Compound	Symmetry	System	Theory	Remark	Result	expt.
Ba2 O6 Sn1 Ti1	Pmm2	-	GGA-PBEsol	-	calculated density 6.675 g cm⁻³; avg. NN distance r_NN 2.127 angstrom; lattice parameter along the a axis 4.049 angstrom; unit-cell edge length b 8.051 angstrom; unit-cell edge length c 4.100 angstrom; average distance from the Ba site to its 12 nearest neighbors 2.870 angstrom	-
RhCo	Pm-3m	-	GGA-PBE	-	calculated density 10.27 g cm⁻³; avg. NN distance r_NN 2.571 angstrom; lattice parameter along the a axis 2.969 angstrom; shortest Rh nearest-neighbor distance 2.571 angstrom	-
Mn2 O1 Te1	P6̄m2	-	GGA-PBE	-	calculated density 6.370 g cm⁻³; avg. NN distance r_NN 2.461 angstrom; lattice parameter along the a axis 3.480 angstrom; unit-cell edge length c 6.299 angstrom; average distance from the O site to its 6 nearest neighbors 2.354 angstrom	-
Pb1 S1 Se1 Zn1	P6̄m2	-	rev-vdW-DF2	-	calculated density 5.451 g cm⁻³; avg. NN distance r_NN 2.523 angstrom; lattice parameter along the a axis 4.021 angstrom; average distance from the Pb site to its 3 nearest neighbors 2.720 angstrom	-
Co2 Zr1	Fd3̄m	-	GGA-PBEsol	-	calculated density 8.824 g cm⁻³; avg. NN distance r_NN 2.543 angstrom; lattice parameter along the a axis 6.803 angstrom; average distance from the Co site to its 6 nearest neighbors 2.405 angstrom	density = 8.46 g/cm³, a = 6.954 Å (MgCu2 type (C15), X-ray diffraction)
CdCoO2	R3m	-	GGA-PBE	not the ground state	calculated density 5.926 g cm⁻³; avg. NN distance r_NN 2.018 angstrom; lattice parameter along the a axis 3.393 angstrom; unit-cell edge length c 17.15 angstrom; average distance from the Co site to its 4 nearest neighbors 2.008 angstrom	-
tetragonal rutile VO₂	-	-	GGA-PBE	-	calculated density 4.619 g cm⁻³; avg. NN distance r_NN 1.923 angstrom; lattice parameter along the a axis 4.583 angstrom; unit-cell edge length c 2.839 angstrom; average distance from the V site to its 6 nearest neighbors 1.930 angstrom	density = 4.65 g/cm³ (tetragonal, theoretical density), a = 4.551, c = 2.851 Å (rutile type)
CsCl-type LiAu	Pm-3m	-	GGA-PBEsol	-	calculated density 11.71 g cm⁻³; avg. NN distance r_NN 2.658 angstrom; lattice parameter along the a axis 3.069 angstrom; average distance from the Li site to its 8 nearest neighbors 2.658 angstrom	-
hexagonal close-packed Ru	-	-	GGA-PBEsol	-	calculated density 12.60 g cm⁻³; avg. NN distance r_NN 2.631 angstrom; lattice parameter along the a axis 2.692 angstrom; unit-cell edge length c 4.245 angstrom; average distance from the Ru site to its 12 nearest neighbors 2.661 angstrom	density = 12.3 g/cm³ (hexagonal, 298 K), a = 2.7, c = 4.27 Å
Si3Sn	Fm-3m	-	GGA-PBEsol	-	calculated density 4.795 g cm⁻³; avg. NN distance r_NN 2.837 angstrom; lattice parameter along the a axis 6.551 angstrom; average distance from the Si site to its 8 nearest neighbors 2.837 angstrom	-
Fe6 Mn1 Pd1 Pt2	P4mm	-	GGA-PBEsol	-	calculated density 11.96 g cm⁻³; avg. NN distance r_NN 2.522 angstrom; lattice parameter along the a axis 2.706 angstrom; unit-cell edge length c 16.81 angstrom; average distance from the Pd site to its 12 nearest neighbors 2.664 angstrom	-
orthorhombic GeS	Pnma	-	rev-vdW-DF2	-	calculated density 4.176 g cm⁻³; avg. NN distance r_NN 2.461 angstrom; lattice parameter along the a axis 10.56 angstrom; unit-cell edge length b 3.685 angstrom; unit-cell edge length c 4.276 angstrom; shortest Ge nearest-neighbor distance 2.461 angstrom	density = 4.24 g/cm³ (orthorhombic, single crystal, calculated from X-ray cell), a = 10.47, b = 3.64, c = 4.3 Å (295 K, on the paper's own axes)
PbFCl-type BiOBr	-	-	PBE+D3(BJ)	-	calculated density 8.042 g cm⁻³; avg. NN distance r_NN 2.623 angstrom; lattice parameter along the a axis 3.940 angstrom; unit-cell edge length c 8.109 angstrom; average distance from the Br site to its 17 nearest neighbors 3.601 angstrom	density = 8.082 g/cm³ (tetragonal, 288 K), a = 3.929, c = 8.115 Å (powder XRD)
magnetite (Fe3O4)	Fd-3m	+2% uniaxial strain along [001]	GGA-PBEsol	-	calculated density 5.417 g cm⁻³; avg. NN distance r_NN 1.906 angstrom; smallest first-neighbour distance of oxygen 1.859 angstrom; maximum first-shell O–neighbour separation r_max 2.055 angstrom; ⟨ε_⊥⟩ -0.732 %	unstrained Fe3O4 (magnetite, Fd-3m): density = 5.2 g/cm³ (synthetic)
Al1 As4 B3	Pmm2	-	rev-vdW-DF2	-	calculated density 3.769 g cm⁻³; avg. NN distance r_NN 2.004 angstrom; lattice parameter along the a axis 3.510 angstrom; unit-cell edge length b 7.184 angstrom; unit-cell edge length c 12.55 angstrom; first-shell ⟨d⟩ at the As site 1.983 angstrom	-
CdSiPSb	R3m	-	GGA-PBEsol	-	calculated density 4.834 g cm⁻³; avg. NN distance r_NN 2.473 angstrom; lattice parameter along the a axis 4.029 angstrom; unit-cell edge length c 21.49 angstrom; average distance from the Si site to its 4 nearest neighbors 2.450 angstrom	-